Calculated properties

Task: estimate the PBEsol result for Fe6CoNi [#38].
Answer: volume 11 Å³/atom

Task: estimate the LDA result for CoNi2Si6 [#71] (under biaxial strain of -0.8% in the (001) plane).
Answer: volume 12 Å³/atom

Q: What does r2SCAN give for ordered CoGe0.25Si0.75 [#146] (at a pressure of 7.5 GPa)?
A: The volume is 11 Å³/atom.

Task: estimate the r2SCAN result for GeSiCSn [P3m1] (+1.6% biaxial strain in the (0001) plane).
Answer: volume 19 Å³/atom

Task: estimate the PBE result for Nd2O2Se [#164] (under biaxial strain of +2% in the (0001) plane).
Answer: volume 20 Å³/atom
Experimentally, unstrained Nd2O2Se (P-3m1) has a volume of 19.12 Å³/atom (diffraction).

Q: What does PBE+D3(BJ) give for BiSbTe3 [P2/m]?
A: The volume is 33 Å³/atom.

Task: estimate the SCAN result for MoTi2N3 [#164].
Answer: volume 10 Å³/atom

Q: What does EAM (force field) give for ordered W0.6Mo0.4 [#12] (under biaxial strain of -1.6% in the (001) plane)?
A: The volume is 16 Å³/atom.